Computed values

PBE+D3(BJ) run on hexagonal La2O3 (P-3m1), uniaxially strained by +2% along [0001] finished: volume = 17 Å³ per atom; vs lab value: unstrained La2O3 (Ia-3): volume 18.62 Å³/atom (diffraction)
PET-OMat-S (machine-learned potential) run on Al3V3N8 (P-6) finished: volume = 13 Å³ per atom